wurtzite AlN (space group P6_3mc) was studied in GGA-PBEsol, where its directional harmonic mean hole mass ⟨1/mh*⟩⁻¹ equals 0.652 mₑ.

In the lab, SiC (4H, P63mc) at ambient pressure shows a hole mass of 1 m_e (300 K). Within GGA-PBE, SiC (space group P3m1) (at 1.5 gigapascals) is found to have a directional harmonic mean hole mass ⟨1/mh*⟩⁻¹ of 0.567 mₑ.

rock-salt SrTe (+1.6% (001) biaxial strain) was studied in GGA-PBE, where its directional harmonic mean hole mass ⟨1/mh*⟩⁻¹ equals 0.353 mₑ, its E(ε) − E(0) equals 5.533 meV/atom and its average in-plane normal stress (+ tensile, − compressive) equals 1.309 GPa.

ordered In0.75Al0.25N (space group Pm) (-2% strain applied along the [100] axis) was studied in DFT-LDA, where its directional harmonic mean hole mass ⟨1/mh*⟩⁻¹ equals 0.215 mₑ.

Within GGA-PBE, perovskite CaHfO3 (ε_biax = +1.5% in the (100) plane, all other strains zero) is found to have a directional harmonic mean hole mass ⟨1/mh*⟩⁻¹ of 0.901 mₑ.

Within DFT-LDA, K3Sb2Cl9 (space group P321) is found to have a directional harmonic mean hole mass ⟨1/mh*⟩⁻¹ of 0.914 mₑ.

GaAl2B3N6 (space group Cm) (-3% strain applied along the [100] axis) was studied in GGA-PBEsol, where its directional harmonic mean hole mass ⟨1/mh*⟩⁻¹ equals 0.896 mₑ, its E(ε) − E(0) equals 10.72 meV/atom and its axial stress under uniaxial loading (tensile positive) equals -14.02 GPa.

Within GGA-PBE, Pb2ZrTiO6 (space group P4/mmm) is found to have a directional harmonic mean hole mass ⟨1/mh*⟩⁻¹ of 0.445 mₑ.

Within GFN1-xTB (tight binding), Ag2BrI (space group C2/m) (+2.4% shear strain between [010] and [100]) (remark: doubtful) is found to have a directional harmonic mean hole mass ⟨1/mh*⟩⁻¹ of 0.489 mₑ.

Cd2VAsO7 (space group C2/m) (C2/m configuration, 100% heteroatomic pairs) was studied in PBEsol+U, where its directional harmonic mean hole mass ⟨1/mh*⟩⁻¹ equals 2.027 mₑ.

Within rev-vdW-DF2, W2Mo2STe7 (space group Pm) (-2% uniaxial strain along [100]) (remark: doubtful) is found to have a directional harmonic mean hole mass ⟨1/mh*⟩⁻¹ of 2.720 mₑ.

Within optB88-vdW, Ba2ZrPbO6 (space group Fm-3m) (remark: doubtful) is found to have a directional harmonic mean hole mass ⟨1/mh*⟩⁻¹ of 1.283 mₑ.

ScTaO4 (space group P2_1/c) (in the YTaO4 lattice) was studied in AM05, where its directional harmonic mean hole mass ⟨1/mh*⟩⁻¹ equals 2.719 mₑ.

Within rSCAN, SrAl2TiO6 (space group R32) (at 7.5 GPa) is found to have a directional harmonic mean hole mass ⟨1/mh*⟩⁻¹ of 1.332 mₑ.

Within GLLB-SC, Hf2TiO6 (space group I4/mmm) (at 4 gigapascals) (remark: doubtful) is found to have a directional harmonic mean hole mass ⟨1/mh*⟩⁻¹ of 0.713 mₑ.

Within PBE+D3(BJ), ordered WSe1.75Te0.25 (space group P3m1) (+3% (0001) biaxial strain) is found to have a directional harmonic mean hole mass ⟨1/mh*⟩⁻¹ of 0.859 mₑ, an E(ε) − E(0) of 23.72 meV/atom and an average in-plane normal stress (+ tensile, − compressive) of 5.986 GPa.

CaB2PtO6 (space group R-3) (+1.5% biaxial strain in the (10-10) plane) was studied in GGA-PBE (remark: doubtful), where its directional harmonic mean hole mass ⟨1/mh*⟩⁻¹ equals 2.365 mₑ.

Within optB88-vdW, ordered AlP0.8As0.2 (space group Imm2) is found to have a directional harmonic mean hole mass ⟨1/mh*⟩⁻¹ of 0.460 mₑ.

SrAl2HfO6 (space group R32) was studied in GGA-PBEsol (remark: doubtful), where its directional harmonic mean hole mass ⟨1/mh*⟩⁻¹ equals 1.035 mₑ.

Measurements on InP (P63mc) find a hole mass of 0.81 m_e (nanostructure, along c, magneto-photoluminescence up to 29 T). Within mBJ, WZ InP (-2% (11-20) biaxial strain) is found to have a directional harmonic mean hole mass ⟨1/mh*⟩⁻¹ of 0.317 mₑ.

Within WC, Al2PAs (space group R3m) is found to have a directional harmonic mean hole mass ⟨1/mh*⟩⁻¹ of 0.277 mₑ.

Within GGA-PBE, LaTaN2O (space group Fmmm) (+2% strain applied along the [010] axis) (remark: doubtful) is found to have a directional harmonic mean hole mass ⟨1/mh*⟩⁻¹ of 2.131 mₑ.

BaCeNCl3 (space group Ima2) (+3.6% (001) biaxial strain) was studied in GGA-PBE, where its directional harmonic mean hole mass ⟨1/mh*⟩⁻¹ equals 3.697 mₑ, its E(ε) − E(0) equals 6.316 meV/atom and its average in-plane normal stress (+ tensile, − compressive) equals 1.004 GPa.

ZrSn2S2Se4 (space group P3m1) was studied in DFT-LDA (remark: doubtful: the gap is so narrow that the bands may be inverted), where its directional harmonic mean hole mass ⟨1/mh*⟩⁻¹ equals 0.263 mₑ.